DFT results

Formula, Symmetry, Case, Theory, Result, observed
ZnCdSe₂, "P4̄m2, no. 115", biaxially strained by +2% in the (001) plane, r²SCAN, effective mass of electrons 0.11 mₑ, -
GaScN₂, "Fd3̄m, no. 227", -, AM05, mean atomic volume 10.3 Å3/atom, -
MgPbSSe, "Pmm2, no. 25", -, GGA-PBE, direction-averaged hole mass mh (harmonic mean) 0.340 mₑ; Voigt–Reuss–Hill shear modulus 20.59 GPa; Hill Young's modulus EH 52.16 GPa; ν_VRH 0.266; polycrystalline longitudinal elastic wave velocity vl 3.474 km s⁻¹, -
Hg4STe2Se, Pmm2, -, MACE-MPA-0 (machine-learned potential), mean atomic volume 33.0 Å3/atom, -
Ge₃Si₁₃, "Pm, no. 6", biaxially strained by +0.75% in the (001) plane, PET-OMat-S (machine-learned potential), E_strain 1.450 meV atom⁻¹; avg. in-plane stress (+ = tension) 1.456 GPa, -
alpha-trisilicon tetranitride, -, -1.2% axial strain in the [0001] direction, GFN1-xTB (tight binding), mean atomic volume 11.4 Å3/atom, unstrained Si3N4 (P31c): volume = 10.49 Å³/atom (diffraction)
lithium hydride (LiH), "Fm3̄m, no. 225", -3% axial strain in the [110] direction, r²SCAN, mean atomic volume 7.8 Å3/atom, unstrained LiH (Fm-3m): volume = 8.45 Å³/atom (diffraction)
LiGaC, F-43m, -, PET-OMAD-S (machine-learned potential), bulk modulus 127 GPa, -